Calculated properties

Crystal	Space group	System	Theory	Result	lab value
B20 CoGe	P2₁3, #198	-	r2SCAN+DMFT at 600 K with a fixed double counting, paramagnetic	DMFT gap in the paramagnetic phase 0.0 eV; effective mass enhancement from dynamical mean-field theory 1.39; Sommerfeld coefficient γ per formula unit from DMFT 1.7 mJ/(mol K²); DMFT local moment μ_loc (instantaneous) 1.358 μ_B; long-lived local magnetic moment (DMFT) 0.12 μ_B	band gap = 0 eV (metallic, no gap)
Zn₃Ni₂Y₄	P2/m, #10	-	r2SCAN+DMFT at 600 K with a fixed double counting, paramagnetic	DMFT gap in the paramagnetic phase 0.0 eV; effective mass enhancement from dynamical mean-field theory 1.03; Sommerfeld coefficient γ per formula unit from DMFT 12.6 mJ/(mol K²); largest single-axis instantaneous local moment from dynamical mean-field theory 0.96 μ_B; largest long-lived local moment of the paramagnet along a single axis from dynamical mean-field theory 0.02 μ_B	-
La3Mn4Sn4	Immm	-	PBEsol+DMFT at 600 K with a fixed double counting, paramagnetic	DMFT gap in the paramagnetic phase 0.0 eV; largest single-axis instantaneous local moment from dynamical mean-field theory 3.84 μ_B; largest long-lived local moment of the paramagnet along a single axis from dynamical mean-field theory 3.74 μ_B	-
FeMnB₃	Cmcm, #63	double counting: fixed, bands: pbesol, kelvin: 600	PBEsol+DMFT at 600 K with a fixed double counting, paramagnetic	DMFT gap in the paramagnetic phase 0.0 eV; largest long-lived local moment of the paramagnet along a single axis from dynamical mean-field theory 1.72 μ_B; largest single-axis instantaneous local moment from dynamical mean-field theory 2.47 μ_B	-